Calculated properties

When CuGe4Hf2 [Cmcm] is calculated with DFT (r2SCAN), the volume is 16.8 Å³ per atom. In the lab, CuGe4Hf2 (Cmcm) shows a volume of 16.57 Å³/atom (diffraction).
When Cs2PO4 [P21/m] is calculated with r²SCAN+rVV10, the volume is 22.0 Å³ per atom.
We ran r²SCAN+U+rVV10 on Cl6LiTl2V [C2/m] and found that its volume is 24.0 Å³ per atom.
When CaY2Ge2 [P4/mbm] is calculated with DFT (r2SCAN), the volume is 24.7 Å³ per atom.
When C6H8KN5O2 [C2/c] is calculated with r²SCAN+rVV10, the volume is 10.6 Å³ per atom. As measured, it has a volume of 11.26 Å³/atom (298 K, diffraction).
We ran DFT (r2SCAN) on MgO8Ru2Sr [P-3m1] and found that its volume is 15.8 Å³ per atom.
When Na2PaUSe4 [P2/m] is calculated with r²SCAN+rVV10, the volume is 25.7 Å³ per atom.
We ran DFT (r2SCAN) on Ag2O12Te3Ti [C2/m] and found that its volume is 14.4 Å³ per atom.
We ran DFT (r2SCAN) on AgBiF2O [Cmcm] and found that its volume is 15.4 Å³ per atom.
When Ir2LaMg3PtY2 [Amm2] is calculated with DFT (r2SCAN), the volume is 21.3 Å³ per atom.
We ran r²SCAN+rVV10 on BaPdScSe3 [P2_1/m] and found that its volume is 25.0 Å³ per atom.
When B2NiW2 [Immm] is calculated with DFT (r2SCAN), the volume is 10.2 Å³ per atom.
We ran r²SCAN+U+rVV10 on Br5Cs2LiMn [Cmc2_1] and found that its volume is 34.1 Å³ per atom.
We ran DFT (r2SCAN) on YIrGa4Al [P4/mmm] and found that its volume is 18.1 Å³ per atom.
We ran DFT (r2SCAN) on Ca4Ce3N8Np [R-3m] and found that its volume is 15.6 Å³ per atom.
We ran r²SCAN+rVV10 on C4H12Cl3N4O2Rh [P-1] and found that its volume is 11.2 Å³ per atom.